MgNi2In in P4/mmm, neutral Ni vacancy, 32-atom cell | DFT (r2SCAN) | density of states within about 0.4 eV of the Fermi energy 0.521 states/eV per atom
AgSn2 in I4/mmm | DFT (PBEsol) (remark: doubtful: it relaxed to a cell whose proportions differ from the given one's by over 8%) | density of states within about 0.4 eV of the Fermi energy 0.392 states/eV per atom
Nb2Pd9Bi in P4/mmm, Ta substituting for Nb, 1 in 4 | r²SCAN-L | density of states within about 0.4 eV of the Fermi energy 0.691 states/eV per atom
Hf2InN in R3m, neutral Hf_In, 28-atom supercell | hybrid DFT (HSE06) | density of states within about 0.4 eV of the Fermi energy 0.327 states/eV per atom
CaMg5Ga2 in Immm, Cd_Ga, on 1 of 6 sublattice sites | DFT (LDA) | density of states within about 0.4 eV of the Fermi energy 0.345 states/eV per atom
MgV2O4 in Imma | DFT (r2SCAN) | density of states within about 0.4 eV of the Fermi energy 0.343 states/eV per atom | spin polarisation near the Fermi level 99.99 % | maximum local spin moment 1.822 μ_B; vs experimental value: MgV2O4 (tetragonally distorted spinel, I-4m2): ordered moment = 0.47 μB (for V, neutron diffraction)
La2AgAl7 in P4mm, Pb_Al (site 4 of 5), on 1 of 28 sublattice sites | hybrid DFT (HSE06) | density of states within about 0.4 eV of the Fermi energy 0.315 states/eV per atom
CsCl-type CoSi in Pm-3m, In_Co, 12.5% In doping | WC | density of states within about 0.4 eV of the Fermi energy 0.768 states/eV per atom | maximum local spin moment 0.000 μ_B
YSc7 in Fm-3m | HISS | density of states within about 0.4 eV of the Fermi energy 1.352 states/eV per atom
YPd3AuB in P-31m, neutral B_i, 36-atom supercell | DFT (PBEsol) | density of states within about 0.4 eV of the Fermi energy 0.386 states/eV per atom
ordered Hf0.25Ti0.75Au in Fmm2 | hybrid DFT (HSE06) | density of states within about 0.4 eV of the Fermi energy 0.482 states/eV per atom | spin polarisation near the Fermi level -4.20 % | maximum local spin moment 1.232 μ_B | TiAu–HfAu mixing energy (Pmma endmembers as reference) -32.51 meV/atom
ZrW2Te6 in P-31m | vdW-DF3-opt2 | density of states within about 0.4 eV of the Fermi energy 0.565 states/eV per atom
Ti3Sn6S6P2Se10 in Cm, intermediate pair | r²SCAN+D3(BJ) | density of states within about 0.4 eV of the Fermi energy 0.372 states/eV per atom
CaY2HfAs4 in P2/m, vanadium atom occupying a hafnium lattice site, on 1 of 4 sublattice sites | DFT (PBEsol) | density of states within about 0.4 eV of the Fermi energy 0.253 states/eV per atom | spin polarisation near the Fermi level 29.33 % | total spin moment per cell 1.264 μ_B | maximum local spin moment 1.427 μ_B
Sr3Zn3Al in P-1 | OFR2 | density of states within about 0.4 eV of the Fermi energy 0.698 states/eV per atom
Ta5Mo4 in P-3m1, Hf_Ta (site 3 of 3), on 1 of 20 sublattice sites | DFT (LDA) | density of states within about 0.4 eV of the Fermi energy 0.818 states/eV per atom
Sc6SnSe5 in C2/m, neutral Va_Se (site 3 of 3), 36-atom supercell | hybrid DFT (HSE06) | density of states within about 0.4 eV of the Fermi energy 0.425 states/eV per atom
L12 Ni3Sn in Pm-3m, Na_Ni, on 1 of 24 sublattice sites | HISS | density of states within about 0.4 eV of the Fermi energy 0.283 states/eV per atom
ScFe4Si2 in P42/mnm, neutral Fe_Si, 28-atom supercell | DFT (r2SCAN) (remark: doubtful: it relaxed to a cell whose proportions differ from the given one's by over 8%) | density of states within about 0.4 eV of the Fermi energy 0.633 states/eV per atom | spin polarisation near the Fermi level -28.92 % | total spin moment per cell 39.58 μ_B | maximum local spin moment 2.811 μ_B
Ba2SrAu6 in P-31m, neutral Sr_Ba, 27-atom supercell | DFT (r2SCAN) (remark: doubtful: the average over energy may be far from the value at the Fermi level itself, and can even change the other way) | density of states within about 0.4 eV of the Fermi energy 0.320 states/eV per atom
NiCu7Zn4 in P-1, neutral Va_Cu (next to 6 Cu and 6 Zn), 24-atom supercell | hybrid DFT (HSE06) | density of states within about 0.4 eV of the Fermi energy 0.248 states/eV per atom
YNiZn4 in P-6m2, Ga_Zn (8-fold site), 8.33% Ga doping | hybrid DFT (HSE06) | density of states within about 0.4 eV of the Fermi energy 0.380 states/eV per atom
Y3ZrRh4 in P4/mmm, neutral Rh vacancy (8-fold site), 32-atom cell | hybrid DFT (HSE06) | density of states within about 0.4 eV of the Fermi energy 0.459 states/eV per atom
AuCu6Ga in Amm2 | BEEF-vdW | density of states within about 0.4 eV of the Fermi energy 0.275 states/eV per atom
Sc2PtNiZn4 in Amm2 | mBEEF | density of states within about 0.4 eV of the Fermi energy 0.498 states/eV per atom
Ta2TiSi3C6 in P3m1, neutral Ti_Ta (site 1 of 2), 36-atom supercell | hybrid DFT (HSE06) | density of states within about 0.4 eV of the Fermi energy 0.251 states/eV per atom
Na2NiH4 in I4/mmm, neutral Li_i, 35-atom supercell | mBEEF | density of states within about 0.4 eV of the Fermi energy 0.166 states/eV per atom
Pt3In4 in R-3m, neutral In_Pt (next to 6 In and 2 Pt), 28-atom supercell | rVV10 | density of states within about 0.4 eV of the Fermi energy 0.417 states/eV per atom
SrGe2P2 in R-3m, S substituting for P, 1 in 14 | hybrid DFT (HSE06) | density of states within about 0.4 eV of the Fermi energy 0.165 states/eV per atom
Ba4As in Pm-3m, Ge_As, 12.5% Ge doping | hybrid DFT (HSE06) | density of states within about 0.4 eV of the Fermi energy 0.863 states/eV per atom
Hf4Nb2Al3C3 in C2/c, neutral Va_C (site 2 of 2), 24-atom supercell | DFT (r2SCAN) | density of states within about 0.4 eV of the Fermi energy 0.472 states/eV per atom
Ti2NbRu6Al3 in C2/m, neutral Ru vacancy (next to 4 Al, 2 Nb and 2 Ti), 24-atom cell | HSE12 | density of states within about 0.4 eV of the Fermi energy 0.362 states/eV per atom